- Sc2Cl3 [C2/m]: r2SCAN+rVV10 calculated energy band gap 0.7 eV
- RbCaLuSe3 [P3m1]: r2SCAN+rVV10 calculated energy band gap 1.7 eV
- ScNaGe₂O₆ [C2/c]: HSE06 hybrid DFT calculated energy band gap 5.6 eV
- ScYCl₃ [C2/m]: r2SCAN meta-GGA calculated energy band gap 0.9 eV
- SnCeSe₄ [Imm2]: HSE06 hybrid DFT calculated energy band gap 1.3 eV
- VScBO₄ [Pnma]: HSE06 hybrid DFT calculated energy band gap 3.4 eV
- ScTm₃S₆ [R3]: HSE06 hybrid DFT (remark: 4f levels left out) calculated energy band gap 3.0 eV
- MnZnK₂F₆ [Fm3̄m]: HSE06 hybrid DFT calculated energy band gap 4.6 eV
- NaRb₂AsBr₆ [Fm3̄m]: HSE06 hybrid DFT calculated energy band gap 3.2 eV
- LaBaON [P2₁/c]: DFT (PBE) calculated energy band gap 1.1 eV
- Ca₂Sb [I4/mmm]: r2SCANh calculated energy band gap 0.5 eV
- Cd₃Hg₄Gd [Im3̄m]: r2SCAN meta-GGA calculated energy band gap 0.0 eV
- Al₃VO₁₂H₁₂ [R3̄]: HSE06 hybrid DFT calculated energy band gap 3.6 eV
- CdNa₂GeO₄ [Pmn2₁]: HSE06 hybrid DFT calculated energy band gap 3.8 eV
- Cs2NaGaP2 [Ibam]: DD-r2SCANH with spin-orbit coupling calculated energy band gap 2.5 eV
- B₂O₃ [P3₂]: HSE06 hybrid DFT calculated energy band gap 10.5 eV; vs measured: B2O3 (phase not stated): band gap = 9.0 eV
- EuBaO₂ [Fd3̄m]: DFT (PBE) calculated energy band gap 0.0 eV
- VTl₂LiO₄ [I4̄]: HSE06 hybrid DFT calculated energy band gap 3.6 eV
- NbScMg₂O₆ [R3]: DFT (PBE) calculated energy band gap 4.0 eV
- ThCu₂BaSe₄ [Cm]: r2SCAN+rVV10 calculated energy band gap 1.2 eV
- PTeO₄F [P1̄]: r2SCAN+D4 calculated energy band gap 4.9 eV
- WZnSrBaO₆ [I4̄]: HSE06 hybrid DFT calculated energy band gap 4.6 eV; vs measured: WZnSrBaO6 (Fm-3m): band gap = 3.5 eV (powder, 295 K, diffuse reflectance)
- AgBiHf2O6 [R3]: r2SCAN meta-GGA calculated energy band gap 3.3 eV
- SnPb₃Te₄ [P4/mmm]: r2SCAN meta-GGA calculated energy band gap 0.6 eV
- AcSeBr [P2₁/c]: r2SCAN+rVV10 calculated energy band gap 3.1 eV
- BaLiPO₄ [P6₃]: DFT (PBE) calculated energy band gap 4.8 eV
- RbIO₃ [R3m]: HSE06 hybrid DFT calculated energy band gap 4.3 eV; vs measured: optical gap = 4.0 eV (at an unstated temperature)
- Na2Be2O3 [I213]: DD-r2SCANH calculated energy band gap 7.2 eV
- double perovskite WMnBa₂O₆ [Fm3̄m]: HSE06 hybrid DFT calculated energy band gap 3.2 eV
- Cs2LiNbS4 [Fddd]: HSE06 hybrid DFT calculated energy band gap 3.3 eV
- Mn3Bi2 [Ibam]: r2SCAN meta-GGA calculated energy band gap 0.0 eV
- SiHS [R3]: HSE06 hybrid DFT calculated energy band gap 3.2 eV